Simulation summary

Compound, Symmetry, Functional, Result, observed
ordered NiSn0.25Ge0.75, No. 187, DFT (r2SCAN), formation energy -0.2 eV per atom, -
"ZnO, doped with 10^17 cm⁻³ N, grown at 900 °C with anion share 1", -, VASP (PBEsol), acceptor level 0.404 eV, -
bixbyite scandia, -, hybrid DFT (HSE06), calculated band gap 5.7 eV, band gap = 6.0 eV (approximate)
Ta2MoB6, No. 191, DFT (r2SCAN), formation energy -0.6 eV per atom, -
CsCu4Au6, P-31m, DFT (PBE), volume 22 Å³ per atom, -
Bi2Si3O6(BO3)2, I213, G0W0 with spin-orbit coupling, calculated band gap 6.0 eV, -
Sr2GaNbO6, No. 87, DFT (r2SCAN), calculated band gap 3.9 eV, "band gap = 3.8 eV (powder, diffuse reflectance)"
Tl3SbS3, No. 160, r2SCAN+rVV10, formation energy -0.4 eV per atom, -
CsSb4O6I, No. 191, G0W0 from r2SCAN, calculated band gap by G0W0 4.19 eV, -
"Zr-doped Cu (0.14% Zr, grain size d = 120 nm, Σ5(310) GBs)", -, DFT (PBE), activation energy of the metal in the covered boundary 1.36 eV; segregation energy -1.80 eV, -
rocksalt lanthanum monotelluride, -, r2SCAN+rVV10, volume 34 Å³ per atom, volume = 33.22 Å³/atom (diffraction)
HgPbP14, No. 62, DFT (r2SCAN), calculated band gap 1.6 eV, -
matlockite-type bismuth oxide iodide, -, r2SCAN+D4, density 7.83 g/cm³; energy above competing phases -35 meV/atom, density = 8.01 g/cm³ (tetragonal)
Ba2Pa2O7, No. 227, DFT (r2SCAN), calculated band gap 1.4 eV, -
Ga3AlSb4, P-43m, r2SCAN+rVV10, density 5.24 g/cm³; energy above competing phases 3 meV/atom; cohesive energy 3.21 eV/atom, -
La3Mg2Sb3O14, R-3m, DFT (r2SCAN), formation energy -2.7 eV per atom, -
rocksalt thallium(I) chloride, -, r2SCAN+rVV10, net magnetic moment 0.0 μB per atom, -
"Si: the Si(001) surface with 1 Cl and 2 H added, structure eaa5bb", -, DFT (r2SCAN), energy from the start -1.50 eV, -
BaMg2Si2, I4/mmm, DFT (PBE), net magnetic moment 0.0 μB per atom, -
Ba3ScTe2Se3(10-10) surface, No. 193, r2SCAN+rVV10, work function 2.2 eV, -
Ba3Ir4Sb4(211) surface, No. 217, r2SCAN+rVV10, surface energy 0.8 J/m², -
Ba2CuO2Br, No. 166, DFT (r2SCAN), formation energy -2.3 eV per atom, -
CsPd2P2(001) surface, No. 139, r2SCAN+rVV10, surface energy 0.5 J/m², -
AgCdSb2O7, Imma, DFT (r2SCAN), volume 12 Å³ per atom, -